chalcopyrite zinc silicon arsenide | PBEsol | mean atomic volume 21.4 A^3/atom
Zn2SeTe in P3m1, -1.5% biaxial strain in the (11-20) plane, other dimensions held | PET-MAD-S 1.6 (machine-learned potential) | energy relative to the unstrained structure 4.698 meV per atom | average of the two in-plane principal stresses (tension taken as positive) -2.033 GPa
MoO2Se in No. 123 | revTPSS (remark: doubtful) | density of states within about 0.2 eV of the Fermi energy 0.173 states/eV per atom | average Fermi velocity 4.798 10⁵ m/s
GeCSi6 in No. 6 | PBE | density of states within about 0.2 eV of the Fermi energy 0.082 states/eV per atom
indium vanadate (InVO4) in No. 113, lattice fixed to that of GaVO4 | LDA | calculated smallest direct gap 1.018 eV
Sc3InN4 in No. 166 | PBE | me* 0.44 m_e
Sb2Se3 in Pnma | PBE+D3(BJ) | lattice constant a 11.68 angstrom | unit-cell parameter b 3.987 angstrom | lattice constant c 11.32 angstrom | mass density 6.051 g/cm^3 | avg. NN distance rNN 2.691 angstrom | shortest center-to-vertex distance in the Se coordination polyhedron 2.640 angstrom [experiment: a = 11.741, b = 3.962, c = 11.585 Å (orthorhombic, 40 K, Pnma setting, powder XRD, on the paper's own axes), density 5.81 g/cm³ (orthorhombic)]
lithium chloride (LiCl) in No. 216 | r2SCAN+D4 | energy relative to the rock-salt phase 16.23 meV per atom
La2LuAl3O9 in No. 65, at 3 gigapascals | r2SCAN | me* 0.52 m_e
Y3InN4 in No. 139 | r2SCAN | calculated energy band gap 1.34 eV
In2GaAsSb2 in No. 44, under biaxial strain of +1.2% in the (010) plane | r2SCAN | lowest optical phonon frequency at Γ (imaginary shown as negative) 44.22 cm^-1
Co3PtSiGe in No. 6, lattice fixed to that of Co3NiSiGe | revPBE | net magnetic moment μ 0.27 μB/atom
AlB5N6 in No. 155, under biaxial strain of +2% in the (0001) plane | PBE+D3(BJ) | me* 1.02 m_e
Bi4PO4I in No. 12, +2% biaxial (010) strain at constant perpendicular cell length | PBEsol | avg. NN distance rNN 2.417 angstrom | shortest center-to-vertex distance in the Bi coordination polyhedron 2.205 angstrom | longest Bi–neighbour distance in the first coordination sphere 2.451 angstrom
Hf2SSeTe2 in No. 156 | rVV10 (remark: doubtful) | density of states within about 0.2 eV of the Fermi energy 0.353 states/eV per atom
HfMoTiN3 in No. 156 | PBE | mean atomic volume 10.6 A^3/atom
Ni2GeSi in No. 31 | LDA (remark: doubtful: it includes the strain energy of another functional's geometry) | enthalpy of formation -0.47 eV atom⁻¹
MnFeB2 in No. 11, under biaxial strain of +0.5% in the (001) plane | PBEsol | net magnetic moment μ 0.77 μB/atom [experiment: unstrained MnFeB2 (alloy, Pnma): saturation moment per atom 0.6816 μB (magnetometry)]
KYTiTaO6 in No. 99 | LDA (remark: doubtful: it includes the strain energy of another functional's geometry) | enthalpy of formation -3.39 eV atom⁻¹
Sr2ZrTiO6 in P4mm, on the lattice of Ba2ZrTiO6 | PBEsol | avg. NN distance rNN 2.092 angstrom | mean bond length between the Sr site and its 12 nearest neighbours 2.915 angstrom
3C-SiC in F-43m, +2% biaxial strain in the (001) plane | PBE (remark: without LO-TO splitting) | highest-frequency Γ mode without LO–TO splitting 754 cm^-1 [experiment: unstrained SiC (3C (zinc blende), F-43m): highest zone-centre phonon 797.5 cm⁻¹ (292 K, FTIR reflectance)]
CsK4 in C2/m | RPBE (remark: doubtful) | DOS(EF) 0.760 states/eV per atom
Sn3Ge3N8 in No. 6, under biaxial strain of +3% in the (001) plane | PET-MAD-S 1.6 (machine-learned potential) | mean atomic volume 14.9 A^3/atom
RuCoNi2Ge4 in No. 6, under biaxial strain of +3% in the (001) plane | PBEsol | density of states within about 0.4 eV of the Fermi energy 0.473 states/eV per atom | energy relative to the unstrained structure 20.87 meV per atom | average of the two in-plane principal stresses (tension taken as positive) 7.777 GPa